Simulation summary

HSE06@PBE predicts that a (100)-oriented ordered Sn0.25Si0.75 surface [P2/m] (H-terminated 11.4 Å slab) has an electron affinity χ of 3.6 eV.
SCAN predicts that a sheet of BiSb3Te6 has an electron affinity χ of 4.3 eV.
HSE predicts that a (11-20)-oriented ordered Ga0.5Al0.5As0.5Sb0.5 surface [P3m1] (t_film = 4.2 Å) has an electron affinity χ of 3.5 eV.
r²SCAN predicts that a (10-10) film of zinc sulfide (ZnS) (thickness ≈ 13 Å, O substituted for the outermost S) has an electron affinity χ of 3.7 eV.
PBE+D3 gives a sheet of Bi2SSeTe [R3m] (1 ML) (remark: doubtful) an electron affinity χ of 4.9 eV.
HSE gives the (11-20) surface of Mg2CdZnO4 [P3m1] (6.6 Å film) an electron affinity χ of 3.5 eV.
optB86b-vdW predicts that a sheet of brucite MgH2O2 [P-3m1] (1 ML) has an electron affinity χ of 1.7 eV.
HSE06@PBE gives the (11-20) surface of InAlO3 [R3c] (7.7 Å film) an electron affinity χ of 4.5 eV.
GGA-PBE gives a (100)-oriented ordered Mg0.6Zn0.4O surface [C2/m] (t_film = 13.0 Å) an electron affinity χ of 4.0 eV.
HSEsol predicts that a sheet of tungsten ditelluride (WTe2) has an electron affinity χ of 3.6 eV.
DFT-LDA gives a sheet of ScGe2SbS5 [P3m1] (1 ML) (remark: doubtful) an electron affinity χ of 5.9 eV.
GGA-PBE gives a (11-20)-oriented In3PAs2 surface [P3m1] (t_film = 8.5 Å) an electron affinity χ of 3.9 eV.
HSE06@PBE predicts that a (110)-oriented Cs2SnBr2I4 surface [Imm2] (t_film = 6.9 Å) has an electron affinity χ of 4.8 eV.
PBE+D3(BJ) predicts that the (110) surface of Mg3ZnO4 [P4/mmm] (4.2 Å film) has an electron affinity χ of 2.6 eV.
DFT-LDA predicts that a (100) film of germanium telluride (GeTe) (slab thickness of about 12 Å) has an electron affinity χ of 4.0 eV.
HSE gives a sheet of ordered In0.25Ga0.75Se (remark: doubtful) an electron affinity χ of 3.7 eV.
RPBE gives a sheet of ordered Sn0.5Ge0.5Se (remark: doubtful) an electron affinity χ of 3.2 eV.
r²SCAN gives a sheet of CdGeCl6 an electron affinity χ of 4.9 eV.
WC predicts that a (11-20)-oriented ordered Mg0.5Zn0.5S0.75Se0.25 surface [P3m1] (t_film = 9.8 Å) has an electron affinity χ of 3.3 eV.
HSE06@PBE predicts that the (100) surface of BaTa2O6 [Pbam] (9.1 Å film) has an electron affinity χ of 2.4 eV.
PBE+D3(BJ) gives a sheet of Sn3S2Se4 [Cm] (1 ML) (remark: doubtful) an electron affinity χ of 5.1 eV.
DFT-LDA gives a (11-20)-oriented ordered ZnS0.5Se0.5 surface [P3m1] (t_film = 3.9 Å) an electron affinity χ of 3.1 eV.
HSE06@PBE predicts that a sheet of ordered In0.5Ga0.5S [R3m] (1 ML) (remark: doubtful) has an electron affinity χ of 4.0 eV.
HSEsol gives the (11-20) surface of B2AsSb [P3m1] (5.3 Å film) (remark: doubtful: the step to a band edge, which was taken from another method's bands, may not hold here) an electron affinity χ of 5.2 eV.
PW91 predicts that a (001) film of tellurium dioxide (TeO2) (slab thickness of about 9 Å) has an electron affinity χ of 2.9 eV.
rSCAN gives the (010) facet of yttrium oxide (Y2O3) [Pbcn] (t_film = 11.6 Å) an electron affinity χ of 2.4 eV. Measurements on Y2O3 (Ia-3) find an electron affinity of 1.84 eV.
GGA-PBEsol gives the (11-20) surface of PbSnSeTe [R3m] (4.4 Å film) an electron affinity χ of 3.6 eV.
LAK predicts that a sheet of α-SnSe [Pnma] (3 layers) has an electron affinity χ of 3.2 eV. Experiment gives SnSe (orthorhombic (GeS-type, Pnma)) an electron affinity of 4.03 eV ((100) face, photoemission plus optical absorption).
PBE+D3(BJ) predicts that a sheet of In2SeS [P3m1] (3 layers) (remark: doubtful) has an electron affinity χ of 4.9 eV.
HSE06@PBE predicts that the (100) surface of InGaN2 [Pmn21] (6.8 Å film) has an electron affinity χ of 4.5 eV.
GGA-PBE predicts that a (110)-oriented B2 potassium chloride surface [Pm-3m] (t_film = 10.9 Å) has an electron affinity χ of 1.4 eV. Experiment gives KCl (Fm-3m) an electron affinity of 0.4 eV.
PBE+D3(BJ) gives a sheet of lead(II) oxide (PbO) [Pmn21] (1 ML) an electron affinity χ of 2.3 eV.